Simulation summary

DFT (PBEsol) gives Pt2YBa (space group Amm2) an average volume per atom of 25.0 A^3/atom. DFT (r2SCAN) gives aluminium niobate (space group I-4m2) an average volume per atom of 11.4 A^3/atom. DFT (LDA) gives Al3PO7 (space group R3m) an average volume per atom of 9.9 A^3/atom. SevenNet-0+D3(BJ) (machine-learned potential) predicts that Sr2MgTeO6 (space group C2/m) has an average volume per atom of 12.6 A^3/atom. Measurements on AuAl2 (Fm-3m) find a volume of 18.00 Å³/atom (diffraction). SevenNet-l3i5 (machine-learned potential) predicts that fluorite-type purple gold has an average volume per atom of 18.6 A^3/atom. Experimentally, unstrained Ga2Se2Te (I41md) has a volume of 28.26 Å³/atom (diffraction). DFT (PBEsol) predicts that Ga2Se2Te (space group I4_1md) (+3% biaxial strain in the (100) plane) has an average volume per atom of 29.6 A^3/atom. PET-MAD-S 1.6 (machine-learned potential) predicts that WZnBa2S6 (space group Fm-3m) has an average volume per atom of 22.7 A^3/atom. As measured, unstrained MoIr (Pmma) has a volume of 14.64 Å³/atom (diffraction). MACE-MPA-0 (machine-learned potential) predicts that B19 MoIr (space group Pmma) (-3% uniaxial strain along [001]) has an average volume per atom of 14.7 A^3/atom. When NbSe2 (P-6m2) is measured, the volume is 21.56 Å³/atom (diffraction). r²SCAN+D3(BJ) predicts that 1T-niobium diselenide (space group P-3m1) has an average volume per atom of 21.8 A^3/atom. In the lab, GaNbO4 (C2) shows a volume of 12.59 Å³/atom (diffraction). AM05 predicts that gallium niobate (space group I-4m2) has an average volume per atom of 12.4 A^3/atom. DFT (r2SCAN) gives MoScN3 (space group Cmcm) an average volume per atom of 12.1 A^3/atom. PET-OMat-S (machine-learned potential) gives MgBaO2 (space group P3_121) an average volume per atom of 17.6 A^3/atom. hybrid DFT (HSE06) gives NbCo2Si2 (space group I4/mmm) (+1.6% biaxial strain in the (100) plane) an average volume per atom of 12.6 A^3/atom. DFT (r2SCAN) gives GaPdTe4 (space group P-1) (remark: doubtful: this method may have relaxed the cell to another structure than the given one) an average volume per atom of 26.0 A^3/atom. WC predicts that ordered MgSe0.5Te0.5 (space group R-3m) has an average volume per atom of 23.5 A^3/atom. PET-OMAD-S+D3(BJ) (machine-learned potential) gives SrO4Br2 (space group Ccce) an average volume per atom of 16.2 A^3/atom. hybrid DFT (HSE06) gives AlGaNP (space group R3m) (at 6 GPa) an average volume per atom of 14.7 A^3/atom. DFT (PBEsol) gives Mo3Nb2Ti (space group Cmm2) an average volume per atom of 16.1 A^3/atom. Measurements on unstrained Bi (R-3m) find a volume of 34.99 Å³/atom (4 K, diffraction). hybrid DFT (HSE06) predicts that rhombohedral bismuth (space group R-3m) (+1.5% uniaxial strain along [1-100]) has an average volume per atom of 36.1 A^3/atom. AM05 gives In4ZnSb4S (space group R3m) an average volume per atom of 32.2 A^3/atom. revPBE0 predicts that Zn4SSeTe2 (space group I-42m) has an average volume per atom of 25.6 A^3/atom. r²SCAN+rVV10 predicts that GeGa2Te4 (space group R-3m) has an average volume per atom of 27.0 A^3/atom. Measurements on unstrained W2B (I4/mcm) find a volume of 12.26 Å³/atom (diffraction). PET-OMAD-S (machine-learned potential) gives ditungsten boride (space group I4/mcm) (+3% uniaxial strain along [100]) an average volume per atom of 12.3 A^3/atom. When CuNaSe (P4/nmm) is measured, the volume is 19.11 Å³/atom (diffraction). PET-MAD-S 1.6 (machine-learned potential) predicts that CuNaSe (space group Cmcm) has an average volume per atom of 21.9 A^3/atom. r²SCAN+D3(BJ) predicts that Hf2ZrTiSe8 (space group P3m1) has an average volume per atom of 24.5 A^3/atom. sX-LDA gives half-Heusler PtScSb (space group F-43m) an average volume per atom of 20.4 A^3/atom. DFT (r2SCAN) gives ScNiAl (space group P-62m) an average volume per atom of 15.7 A^3/atom. hybrid DFT (HSE06) gives CrTi2 (space group Cmcm) an average volume per atom of 15.1 A^3/atom. Experimentally, Sb (R-3m) has a volume of 29.96 Å³/atom (4 K, diffraction). MS0 gives rhombohedral Sb (space group R-3m) an average volume per atom of 29.8 A^3/atom. r²SCAN+rVV10 gives Ge6SeS5 (space group Cm) an average volume per atom of 21.7 A^3/atom. DFT (r2SCAN) gives GaW4Ge (space group P4/mmm) an average volume per atom of 15.4 A^3/atom. hybrid DFT (HSE06) gives Zn3HgSSe3 (space group P3m1) an average volume per atom of 23.8 A^3/atom.